Calculations on orthorhombic Ga1 In2 P1 Sb2 in Imm2, orthorhombic (with the lattice vectors of In$_2$AlPSb$_2$) with DFT (PBEsol) yield a calculated bandgap energy of 0.00 eV.
With CHGNet 0.3.0 (machine-learned potential), we obtain for cubic KNbO$_3$ (potassium metaniobate) in Pm-3m, cubic ((001) plane strained biaxially by +1%) a V/N of 13.6 Å³ per atom. As measured, unstrained KNbO3 (P4mm) has a volume of 12.98 Å³/atom (diffraction).